Computed values

vdW-DF2 predicts that zircon-type yttrium arsenate has an a of 7.214 Å and a lattice parameter c of 6.473 Å. Experiment gives it a = 7.046, c = 6.289 Å (single crystal, single-crystal X-ray diffraction).
DFT (PBEsol) predicts that MoPt (Pmma) has a formation energy from the elements of -0.36 eV/atom.
BLYP gives 2H-tungsten diselenide (remark: it relaxed far from the starting structure) an a of 3.409 Å and a lattice parameter c of 25.776 Å. As measured, it has a = 3.28 Å.
r2SCAN0 gives YPtSb (yttrium platinum antimonide) (F-43m, #216) (on the r2SCAN structure) a computed smallest direct gap of 1.51 eV. Measurements on it find a band gap of 0.16 eV (high-temperature resistivity).
DFT (r2SCAN) predicts that Ti4CdCu3O12 (Im-3, #204) has a formation energy from the elements of -2.33 eV/atom.
revTPSS predicts that CaAlSiN3 (Cc) has an a of 9.890 Å, a b lattice parameter of 5.667 Å, a lattice parameter c of 5.053 Å and an angle between the a and c axes of 90.15 °.
optB88-vdW gives Cu3KS2 (C2/m, #12) a formation energy from the elements of -0.55 eV/atom.
r2SCAN+D3 gives kotoite-type magnesium orthoborate a cell volume per atom of 9.2 Å³ per atom. In the lab, Mg3(BO3)2 (Pnnm) shows a volume of 9.29 Å³/atom (diffraction).
DFT (PBEsol) predicts that siderite (ferrous carbonate) (R-3c, #167) has a formation energy from the elements of -1.21 eV/atom. When it is measured, the formation enthalpy is -740.6 kJ/mol (298 K).
BLYP predicts that rocksalt rubidium chloride (Fm-3m, #225) has a computed smallest direct gap of 4.65 eV. Experimentally, RbCl (Fm-3m) has a band gap of 8.2 eV (NaCl type).
revPBE+D3 gives SnMnCo2 (Fm-3m, #225) a spin moment at the Co site of 1.00 μB and a spin moment at the Mn site of 3.11 μB. As measured, it has an ordered moment of 0.75 μB (L2_1, for Co) and an ordered moment of 3.6 μB (L2_1, for Mn).
DFT (r2SCAN) gives AlH3 (R-3c) an a of 4.425 Å and a lattice parameter c of 11.748 Å. Experiment gives it a = 4.449, c = 11.804 Å (α).
MS2 predicts that Bi2Mg2Ca (P-3m1, #164) has a formation energy from the elements of -0.55 eV/atom.
hybrid DFT (HSE06) gives Ba4B11O20F (Cmc21, #36) a computed smallest direct gap of 6.67 eV.
vdW-DF-cx predicts that orthorhombic perovskite sodium magnesium fluoride has an a of 5.543 Å, a b lattice parameter of 7.728 Å and a lattice parameter c of 5.397 Å. Experiment gives it a = 5.481, b = 7.635, c = 5.331 Å (75 K, diffraction, on the paper's own axes).
DD-RSH-CAM with spin-orbit coupling gives K2ReH9 (P-62m) (on the r2SCAN structure) a computed bandgap of 8.24 eV.
r2SCAN0 predicts that GdFeO3 (Pnma) has a cell volume per atom of 11.4 Å³ per atom. As measured, GdFeO3 (Pnma) has a volume of 11.50 Å³/atom (diffraction).
AM05 predicts that Rh2Si (Pnma, #62) has a cell volume per atom of 12.9 Å³ per atom.
RPBE gives zincblende cuprous bromide (remark: without LO-TO splitting) a maximum zone-center phonon frequency (no LO-TO splitting) of 95 1/cm. In the lab, CuBr (F-43m) shows a highest zone-centre phonon of 135 cm⁻¹ (77 K, inelastic neutron scattering).
PBE+D3 predicts that hexagonal InSc3 (P63/mmc, #194) has an a of 6.322 Å and a lattice parameter c of 5.142 Å. When it is measured, a = 6.421 Å (Ni3Sn type).
HSEsol predicts that BaV2O8Se (Pnma, #62) has a computed smallest direct gap of 3.39 eV. Experimentally, it has a band gap of 2.13 eV (powder, UV-vis diffuse reflectance).
revPBE predicts that marcasite-type FeSe2 (Pnnm) has an incompressibility of 112 GPa. Experiment gives it a bulk modulus of 121.6 GPa (marcasite-type orthorhombic, single crystal, 300 K, single-crystal X-ray microdiffraction in diamond anvil cell).
vdW-DF2 predicts that Fe3Si (triiron silicide) (Fm-3m, #225) has a G (polycrystalline average) of 75.7 GPa, an E_iso of 200 GPa, an orientation-averaged Poisson's ratio of 0.322, a second-order elastic constant C11 of 241 GPa, a second-order elastic constant C12 of 160 GPa and a second-order elastic constant C13 of 160 GPa. In experiments on it, the shear modulus is 88 GPa (experimental value quoted from Rausch and Kayser), the Young's modulus is 228 GPa (experimental value quoted from Rausch and Kayser), the C11 is 232 GPa (single crystal, 293 K, ultrasonic) and the C12 is 156 GPa (single crystal, 293 K, ultrasonic).
DFT (PBEsol) predicts that Sr(OH)2 (strontium hydroxide) (Pnma, #62) has an a of 9.783 Å, a b lattice parameter of 3.880 Å and a lattice parameter c of 5.922 Å.